- rock-salt BaS: GW (G₀W₀@PBEsol) calculated Eg (direct) 3.622 eV; vs measured: smallest direct gap = 3.94 eV (NaCl structure, 2 K, at X)
- CaCN2 (space group R-3m), uniaxial [0001] strain of +4.5%, laterally clamped: HSE06@PBE calculated Eg (direct) 5.468 eV
- potassium yttrium sulfide KYS2 (space group R-3m): HSE06@PBE calculated Eg (direct) 4.125 eV
- InBN2 (space group P-4m2), biaxial ε∥ = +1%, (001) plane: MS2 calculated Eg (direct) 0.994 eV
- H2CdO2 (space group P-3m1): HSE06@PBE calculated Eg (direct) 3.683 eV
- antifluorite Rb2Te (space group Fm-3m): GW (G₀W₀@LDA) calculated Eg (direct) 3.518 eV
- gallium aluminum phosphide Ga2AlP3 (space group P3m1), keeping the Ga2AlAs3 lattice: GGA-PBEsol calculated Eg (direct) 1.096 eV
- icosahedral boron arsenide (B6As): r²SCAN calculated Eg (direct) 2.968 eV; vs measured: B6As (R-3m): smallest direct gap = 3.46 eV (film, room-temperature spectroscopic ellipsometry)
- gallium aluminum nitride GaAl2N3 (space group P3m1), biaxial ε∥ = -2%, (0001) plane: HSE calculated Eg (direct) 4.433 eV; vs measured: GaAl2N3 (alloy, P63mc): band gap = 4.87 eV (film, optical transmittance and reflectance)
- rock-salt SrS (space group Fm-3m), 6 GPa: GW (G₀W₀@LDA) calculated Eg (direct) 4.271 eV; vs measured: SrS (NaCl structure, Fm-3m) at ambient pressure: smallest direct gap = 4.83 eV (2 K, at X)
- lutetium platinum antimonide LuPtSb (space group F-43m), keeping the LuNiSb lattice: HSE03 calculated Eg (direct) 1.669 eV
- MgGeN2 (space group P3m1), biaxial ε∥ = +0.8%, (0001) plane: GGA-PBEsol (remark: doubtful: the gap is so narrow that the bands may be crossed or inverted) calculated Eg (direct) 0.114 eV; vs measured: MgGeN2 (Pna21): band gap = 4.28 eV (film, optical transmittance)